Computed values

With r2SCAN, we obtain for Ge₂S₂Sc₂Te₃ (No. 8) (at 3 GPa) a cell length a of 12.54 angstrom, a lattice parameter b of 5.621 angstrom, a c of 8.845 angstrom, a ρ of 5.086 g/cm3, an average nearest-neighbour interatomic distance of 2.627 angstrom and a min. Sc–1NN distance of 2.538 angstrom.
Calculations on HgPb₃S₂Te₂ (No. 123) with PBE yield an average volume per atom of 30.6 Å3/atom.
Calculations on Ba₃O₉SnTi₂ (No. 65) with rigid-ion Morse (force field) yield an average volume per atom of 13.2 Å3/atom.
Calculations on Ge₃NiRu₅Si₃ (No. 44) (+1.6% uniaxial deformation along [010]) with PBEsol yield a mean density of states in a window of roughly ±0.4 eV centred on E_F of 0.423 states/eV per atom, a strain energy of 1.961 meV/atom and a uniaxial stress (tension positive) of 3.030 GPa.
Calculations on K₃NbO₉Ta₂ (No. 123) with r2SCAN (remark: doubtful) yield a hole eff. mass (directional harmonic avg.) of 1.475 m_0.
Calculations on CuInS₂ (No. 31) with PET-MAD-S 1.6 (machine-learned potential) yield a minimum optical phonon frequency ω_min at the Γ point (imaginary modes negative) of 50.70 cm-1.
With GW (G0W0@LDA), we obtain for rock-salt AgCl a calculated E_gap of 2.34 eV. Measurements on it find a band gap of 3.28 eV.
With TPSS, we obtain for AlGa3O6 (Cm) (+1% biaxial strain in the (010) plane) an average electron effective mass of 0.27 m_0.
With HSE06@PBE, we obtain for Cl₆SnTl₂ (No. 225) (-0.8% isotropic strain within the (110) plane) a calculated E_gap of 3.70 eV.
With PBE, we obtain for AuCuPb4Sn4 (C2) (+1% biaxial strain in the (001) plane) a longest Sn bond length in the first coordination shell of 3.505 angstrom and an ε_⊥ (normal to the (001) plane) of -0.927 %.
With LDA, we obtain for IrSe2 (P-3m1) (+1.2% biaxial strain in the (0001) plane) a N(E_F) of 0.612 states/eV per atom, a Fermi velocity averaged over the Fermi surface of 4.331 10⁵ m/s, a strain energy of 3.592 meV/atom and an avg. in-plane stress (+ = tension) of 2.615 GPa.
With PBE+D3(BJ), we obtain for Al₂NP (No. 187) an average volume per atom of 19.2 Å3/atom.
With vdW-DF, we obtain for K2NiF4-type CrO₄Sr₂ (remark: not the ground state) an average volume per atom of 13.7 Å3/atom. Experiment gives CrO4Sr2 (Pna21) a volume of 14.80 Å³/atom (diffraction).
Calculations on AgCuNiSn (No. 216) with WC yield a mean density of states in a window of roughly ±0.2 eV centred on E_F of 0.421 states/eV per atom and a Fermi velocity averaged over the Fermi surface of 7.921 10⁵ m/s.
Calculations on HfTiWN3 (P3m1) with PBE+SOC yield a mean density of states in a window of roughly ±0.2 eV centred on E_F of 0.465 states/eV per atom.
Calculations on K4SnS4 (P-43m) with PBE0@PBE yield a calculated E_gap of 3.53 eV.
With PBEsol, we obtain for rock-salt ClNa (No. 225) a ρ of 2.200 g/cm3, an average nearest-neighbour interatomic distance of 2.804 angstrom, a cell length a of 5.609 angstrom and an avg. NN distance at the Na site (6 neighbors) of 2.804 angstrom. In experiments on ClNa (Fm-3m), the density is 2.17 g/cm³ (halite, 298 K) and a = 5.639 Å (single crystal, equal to 2d of 200 planes).
With PBEsol, we obtain for fergusonite NbO₄Y (No. 15) (+0.75% uniaxial deformation along [001]) a hole eff. mass (directional harmonic avg.) of 1.752 m_0, a strain energy of 0.461 meV/atom and a uniaxial stress (tension positive) of 1.692 GPa.
With PBEsol, we obtain for B1 NSc (-2.4% uniaxial deformation along [110]) a calculated E_gap of 0.00 eV. In the lab, unstrained NSc (Fm-3m) shows a band gap of 0.9 eV.
Calculations on cubic Na₃S₄Sb (+6.75% [001]/[110] shear strain) with PBEsol (remark: without LO-TO splitting) yield an ω_max(Γ) of 380 cm-1.
Calculations on CNTi₂ (No. 59) (-0.8% uniaxial deformation along [010]) with SCAN yield a mean density of states in a window of roughly ±0.2 eV centred on E_F of 0.268 states/eV per atom.
Calculations on RbYOTe (Pmm2) with PBEsol yield a minimum optical phonon frequency ω_min at the Γ point (imaginary modes negative) of 49.55 cm-1.
With LDA, we obtain for Ge₂MgN₄Sn (No. 8) an average volume per atom of 13.0 Å3/atom.
With PBE, we obtain for CdF₄Pb (No. 123) (+3% uniaxial deformation along [110]) an average lateral strain of -0.845 %.
With LDA, we obtain for ZrTiN2I2 (Pmm2) a formation enthalpy of -1.67 eV/atom.
Calculations on Pt2GeSi (Pmc21) with LDA yield an average volume per atom of 15.2 Å3/atom.
With HSE06@PBE, we obtain for ordered In₀.₂₅Ga₀.₇₅N (No. 6) a calculated minimum direct band gap of 2.134 eV. In experiments on In0.25Ga0.75N (alloy, P63mc), the band gap is 2.55 eV (film, 105 nm, 295 K, optical transmission).
Calculations on Cs₃F₉MgNi₂ (No. 194) with PBE+U yield a net spin moment of 0.27 μB per atom.
Calculations on AgIn₂Sn₂ (No. 42) with PBEsol yield a formation enthalpy of 0.05 eV/atom.
Calculations on Si₂TaZr (No. 123) with r2SCAN+rVV10 yield a mean density of states in a window of roughly ±0.2 eV centred on E_F of 0.482 states/eV per atom and a Fermi velocity averaged over the Fermi surface of 5.041 10⁵ m/s.
Calculations on Ir2Au2Ga3Al3 (Pm) with LDA yield a formation enthalpy of -0.51 eV/atom.
Calculations on ordered CuIn₀.₅Al₀.₅O₂ (No. 44) (-0.5% isotropic strain within the (100) plane) with PBE yield a longest Al bond length in the first coordination shell of 2.008 angstrom and an ε_⊥ (normal to the (100) plane) of 0.420 %.